Calculated properties

At the PBEsol level, Ag_Zr[0] in monoclinic CsRbAg2ZrTe4 (space group P2) (supercell size: 36 atoms, reference: pure elements) (remark: doubtful) shows a formation energy E_f of 4.43 eV.
According to HSE06, V_Zn[0] (next to 4 Se) in trigonal MgZn3SSe3 (space group P3m1) (32-atom supercell) has a computed largest Eg near the Fermi energy of 2.542 eV and a computed E_gap (HOMO-LUMO) of 0.000 eV.
At the AM05 level, Zn substituting for Sn in L12 Pt3Sn (space group Pm-3m) (11.1% Zn) shows a mean density of states in a window of roughly ±0.4 eV centred on EF of 0.410 states/eV per atom.
At the LDA level, W substituting for Fe in Co2FeSi (space group Fm-3m) (1 in 8) shows a mean density of states in a window of roughly ±0.4 eV centred on EF of 1.222 states/eV per atom, a net magnetic moment of the simulation cell (spin only) of 36.79 μB and a maximum local spin moment of 2.576 μB.
According to r2SCAN+SOC, the (010) orthorhombic Ti5Ge surface (space group Cmmm) (film thickness 6.4 Å) has a surface formation energy of 2.15 J/m2.
According to r2SCAN+D3(BJ), As_Se (site 1 of 4) in trigonal SnPt3Se8 (space group P-3m1) (1 out of 32) (remark: doubtful: two programs disagree under rVV10) has a unit cell dimension c of 21.68 Å.
According to PBEsol, Mn_Zr in cubic Zr4Co7Ge6 (space group Im-3m) (doped with 25% manganese) has a spin polarization near the Fermi level of 1.74 % and a maximum local spin moment of 3.462 μB.
At the mBEEF level, V_N[0] in monoclinic CrHfCN (space group Cm) (supercell size: 32 atoms, reference: pure elements) (remark: doubtful: it includes the strain energy of another functional's geometry) shows a formation energy E_f of 2.74 eV.
According to PBEsol, P_O (3-fold site) in rhombohedral MgNi4O8 (space group R-3m) (1 out of 16) (remark: not the ground state) has a net magnetic moment of the simulation cell (spin only) of 2.998 μB and a maximum local spin moment of 1.415 μB.
According to HSE06, hexagonal KZnSb (space group P6_3/mmc) has a unit-cell parameter a of 4.548 Å, a unit cell dimension c of 10.66 Å, a theoretical density of 3.937 g/cc, a mean distance to the closest neighbouring atom of 2.997 Å and a smallest interatomic separation of 2.626 Å. In experiments on it, a = 4.54, c = 10.5 Å (diffraction).
According to evGW0@r2SCAN, a neutral Br vacancy (site 3 of 3) in Sr4BiBr5 (space group C2/m) (30-atom cell) has a computed largest Eg near the Fermi energy of 1.530 eV and a computed E_gap (HOMO-LUMO) of 1.530 eV.
At the AM05 level, WC-type MoC shows a mean density of states in a window of roughly ±0.4 eV centred on EF of 0.237 states/eV per atom.